crystal; space group; system; method; remark; result; measured
Li2VAlO4 (lithium vanadium aluminum oxide); Pmmn; neutral lithium vacancy, 32-atom simulation cell; DFT (PBEsol); -; "total spin magnetic moment of the cell 7 Bohr magnetons; highest spin magnetic moment among all atomic sites 1.242 Bohr magnetons"; -
WSiC2; P3m1; -; AM05; -; N(E) within ~0.4 eV of E_F 0.350 states/eV per atom; -
ReAg2Cl6; R-3; -; HSEsol; -; "calculated gap between the highest occupied and lowest unoccupied levels 2.255 eV; highest spin magnetic moment among all atomic sites 2.577 Bohr magnetons"; -
Ge2BiSbS5; Cm; -; r2SCAN meta-GGA; -; "crystal density 4.758 g/cm^3; avg. NN distance r_NN 2.490 Å; lattice parameter along the a axis 12.37 Å; unit-cell parameter b 5.528 Å; unit-cell edge length c 8.650 Å; lattice angle β of the conventional cell 131.3 °"; -
Sr2HfZrO6 (strontium hafnium zirconium oxide); I4/m; (100) surface, 11.5 Å thick layer; DFT (PBEsol); -; EA 2.17 eV; -
BiSbSeTe2; R3m; -; PBE+D3(BJ); -; heat of formation -0.24 eV/atom; -
CdZnS2 (cadmium zinc sulfide); R3m; neutral cadmium vacancy (site 2 of 2), 32-site supercell, all Δμ = 0 relative to the elemental phases; PBE+D3(BJ); doubtful: it includes the strain energy of another functional's geometry; E_f 3.36 eV; -
MoRu; Pm-3m; (110) surface, 11.0 Å film; r²SCAN+D3(BJ)-ATM; doubtful: the cells may differ in a second way, such as a distortion that only some of them made, so their differences needn't come from the stated change; N(E) within ~0.2 eV of E_F 0.936 states/eV per atom; -
(111) L12 Pd3Fe surface; -; 6.7 Å thick layer; DFT (PBE); -; work function Φ 4.96 eV; -
TiSnS4; C2/m; sheet, 2 layers; r²SCAN+rVV10; -; EA 6.41 eV; -
LaIrGe3 (lanthanum iridium germanide); I4mm; (100) surface, 8.8 Å thick layer; optB88-vdW; -; calculated energy gap 0.00 eV; bulk LaIrGe3 (I4mm): band gap = 0 eV (a metal, no gap)
TiSi (titanium silicide); -; (100) thin film, about 7 Å thick, with zirconium in place of the outermost titanium; optB86b-vdW; -; N(E) within ~0.2 eV of E_F 0.521 states/eV per atom; -